Computed values

Crystal, Space group, Case, experiment, Functional, Remark, Result
CoCrSi2 (001), No. 4, 4.5 Å film, -, PBEsol, -, work function 4.1 eV
B2 ruthenium monoaluminide, No. 221, -, "a = 2.992 Å (quoted from Fleischer et al.), density 7.95 g/cm³ (B2)", PBEsol, -, lattice constant a 2.976 Å; density 8.066 g/cm³; mean distance to the nearest neighbour 2.577 Å; mean distance from Al to its 8 nearest neighbours 2.577 Å
O'3-sodium nickel dioxide (100), -, 10.1 Å film, -, r²SCAN, -, electron affinity 5.6 eV
nickelous oxide (001), No. 225, 8.4 Å film, -, PBE, not the ground state, density of states within about 0.2 eV of the Fermi level 0.549 states/eV per atom; spin polarisation near the Fermi level -2.09 %; largest spin moment on one atom 1.479 μB
SSeZn2 (10-10), No. 186, 10.3 Å film, -, PBE, -, surface energy 0.4 J/m²
CuIr, No. 187, "neutral iridium-site vacancy (V_{Ir}), 36-atom cell", -, vdW-DF-C09, -, density of states within about 0.4 eV of the Fermi level 1.035 states/eV per atom
GeO4Ti (100), No. 65, 12.8 Å film, -, PBEsol, -, mean distance to the nearest neighbour 1.851 Å; distance between the film's outermost nuclei 12.23 Å; shortest distance between two atoms 1.794 Å
η-Hf3N2 (11-20), -, 11.2 Å film, -, PBEsol, -, work function 3.2 eV
Ge2Sn3SiN8, Pm, -, -, HSE06@PBE, -, calculated widest gap near the Fermi level 2.317 eV; calculated gap between filled and empty levels 2.317 eV
Fe2Ni9Pt, No. 65, -, -, SCAN, doubtful: it includes the strain energy of another functional's geometry, formation energy -0.1 eV per atom
InN3ScY, -, "(010) surface slab, about 7 Å thick (on the ordered crystal's own axes), with Bi for the outermost Y", -, HSEsol, -, calculated band gap 1.2 eV
GaInSe2, No. 156, "freestanding sheet, 4 layers", -, HSE06@PBE, -, calculated smallest direct gap 1.283 eV
As2CaZn2, No. 164, "zinc-site antimony (Sb_{Zn}), 1 in 12", -, PBE+D3, -, calculated gap between filled and empty levels 0.000 eV
RhZr2, No. 140, -, -, r²SCAN, -, density of states within about 0.4 eV of the Fermi level 1.199 states/eV per atom
tetrataenite (FeNi), -, -, volume 11.49 Å³/atom (diffraction), MEAM (force field), -, volume 12 Å³ per atom
boron nitride (110), No. 216, 9.0 Å film, "bulk BN (zincblende, F-43m): band gap 6.4 eV (300 K)", r²SCAN, -, calculated band gap 2.9 eV
WZ gallium monoarsenide (11-20), -, 10.2 Å film, "GaAs (cubic, F-43m): electron affinity 4.07 eV", PBE, -, electron affinity 4.0 eV
MoO6W, No. 31, "freestanding sheet, 2 layers", -, rVV10, -, ionization potential 8.8 eV
AgAl2Cu, No. 187, "silver-site indium (In_{Ag}), 25% In", -, r²SCAN, -, density of states within about 0.4 eV of the Fermi level 0.339 states/eV per atom
Hf4N3, No. 139, -, -, PBEsol, -, density of states within about 0.2 eV of the Fermi level 0.430 states/eV per atom
MoN2W (110), No. 25, 5.0 Å film, -, r²SCAN, -, calculated band gap 0.0 eV
In2AlP3, P-3m1, "(10-10) surface, 6.6 Å film", -, r²SCAN, -, calculated band gap 0.3 eV
AuCs2CuO2 (010), No. 12, 8.7 Å film, -, r²SCAN, -, surface energy 0.3 J/m²
CoTi (110), No. 221, 8.3 Å film, -, PBE, doubtful, net magnetic moment 0.1 μB per atom